Simulation summary

At the DFT (r2SCAN) level, the (110) surface plane of Heusler Co2FeSi (5.9 Å film) (remark: doubtful: it includes the strain energy of another functional's geometry) shows a surface energy of 2.35 J/m².

According to DFT-PBE, La2Pd4CdPb (P-3m1) has a density of states within about 0.2 eV of the Fermi level of 0.586 states/eV per atom.

At the DFT-PBE level, the (11-20) surface plane of rhombohedral AgCrS2 (silver chromium disulfide) (R3m) (3.5 Å film) shows a work function of 4.85 eV.

At the DFT (LDA) level, the (100) surface plane of tetragonal Ca2Au2Pb (P4/mbm) (11.9 Å film) shows a work function of 2.78 eV.

According to DFT-PBEsol, a (110) film of PdAu (about 10 Å thick ({100} on the underlying cubic axes), with Ag for the outermost Au) (remark: doubtful) has a density of states within about 0.2 eV of the Fermi level of 0.786 states/eV per atom.

At the LAK level, the (010) surface plane of orthorhombic Mg5ZnO6 (Cmmm) (6.3 Å film) shows an electron affinity of 1.84 eV.

At the MACE-MPA-0 (machine-learned potential) level, a Ga_Si center in beta-tin silicon (I41/amd) (1 in 32) shows a substitution energy of 0.18 eV.

At the DFT-PBE level, zinc-blende gallium arsenide (F-43m) shows a volume of 23.7 Å³ per atom. In experiments on it, the volume is 22.59 Å³/atom (diffraction).

At the AM05 level, tetragonal AgSn2 (I4/mmm) shows a density of states within about 0.2 eV of the Fermi level of 0.389 states/eV per atom.

According to DFT-PBEsol, trigonal Sr3ZrTiRuO9 (P3m1) has a formation energy of -2.83 eV per atom.

At the DFT-PBE level, a neutral V_Ti center in orthorhombic ZrTiN (Pmn21) (24-atom cell) shows a density of states within about 0.4 eV of the Fermi level of 0.650 states/eV per atom.

According to PET-OMAD-S (machine-learned potential), MoSiC2 (P3m1) has a formation energy of 0.21 eV per atom.

At the DFT-PBEsol level, a W_Mo center in a sheet of MoS2 (molybdenum disulfide) (1 in 12) shows an electron affinity of 4.16 eV.

According to DFT-PBE, the (100) surface plane of orthorhombic CoNiAl2 (Pmma) (4.0 Å film) (remark: doubtful: it includes the strain energy of another functional's geometry) has a surface energy of 1.86 J/m².

At the DFT-PBEsol level, the (100) surface plane of orthorhombic FeSeS (Pmn21) (5.2 Å film) (remark: doubtful) shows a mean distance to the nearest neighbour of 2.121 Å, a distance between the film's outermost nuclei of 3.541 Å and a shortest distance between two atoms of 2.038 Å.

At the DFT (r2SCAN) level, orthorhombic Sr3HfNb2O9 (Cmmm) shows a lattice constant a of 5.751 Å, a lattice constant b of 17.23 Å, a lattice constant c of 4.054 Å, a density of 6.375 g/cm³, a mean distance to the nearest neighbour of 2.190 Å and a mean distance from Nb to its 6 nearest neighbours of 2.023 Å.

According to MACE-MPA-0 (machine-learned potential), monoclinic GaScO3 (Cm) has a formation energy of -2.77 eV per atom.

According to DFT (LDA), a neutral V_Sn center in tetragonal Ag2InSn (P4/mmm) (32-atom cell) has a density of states within about 0.4 eV of the Fermi level of 0.339 states/eV per atom.

At the DFT-PBEsol level, the (10-10) surface plane of hexagonal Ca3Ag3P2As (P-62m) (18.1 Å film) shows an electron affinity of 2.39 eV.

According to DFT-PBE, a neutral C_i center in rhombohedral Hf2CO (R-3m) (28-atom cell, from the pure elements) (remark: doubtful: it includes the strain energy of another functional's geometry) has a formation energy of 0.42 eV.

According to PET-OMat-S+D3(BJ) (machine-learned potential), 2H-tin disulfide has a volume of 22.6 Å³ per atom.

According to PBE+D3(BJ), a vanadium substitutional on tungsten in trigonal ordered Mo0.5W0.5Se2 (P-3m1) (1 in 6) has a substitution energy of -0.26 eV.

At the HSE06@PBE level, the (11-20) surface plane of B4 magnesium selenide (6.3 Å film) shows a theoretical band gap of 3.78 eV. Experiment gives bulk MgSe (zincblende, F-43m) a band gap of 4.0 eV.

At the revPBE level, tetragonal ordered ZrSn0.5Ge0.5O4 (I-42m) shows a hole mass (harmonic mean over directions) of 2.189 m_e.

At the DFT (LDA) level, a neutral In vacancy (site 1 of 4) in In4Se3S (P3m1) (32-atom cell) (remark: doubtful) shows a net spin moment of the cell of 0.000 μB and a largest spin moment on one atom of 0.000 μB.

According to DFT-PBEsol, the (010) surface plane of monoclinic ordered Sc0.5In0.5N (C2/m) (6.5 Å film) has an ionization potential of 4.40 eV.

According to DFT (LDA), Sb3AsSe3 (R3m) has a theoretical widest gap near the Fermi level of 0.873 eV and a theoretical gap between filled and empty levels of 0.873 eV.

According to LAK, the (100) surface plane of orthorhombic Ag2PdO2 (Immm) (9.2 Å film) (remark: doubtful: it includes the strain energy of another functional's geometry) has a surface energy of 1.24 J/m².

According to DFT-PBE, a neutral V_O center (site 1 of 2) in hexagonal SiO2 (silica) (P6322) (36-atom cell) has a mean outward shift of the defect site's first shell of neighbours of -0.316 Å and a largest shift of a host atom of 0.636 Å.

At the HSE06@PBE level, the (001) surface of Ruddlesden-Popper Ba2PbO4 (I4/mmm) (19.9 Å film) shows an electron affinity of 2.54 eV.

At the DFT (LDA) level, monoclinic Cu4SeSO10 (Cm) (remark: doubtful: it includes the strain energy of another functional's geometry) shows a formation energy of -0.78 eV per atom.

According to DFT-PBE, the (11-20) surface plane of trigonal Pt2NiCuAl5 (P3m1) (4.0 Å film) (remark: doubtful: it includes the strain energy of another functional's geometry) has a surface energy of 1.37 J/m².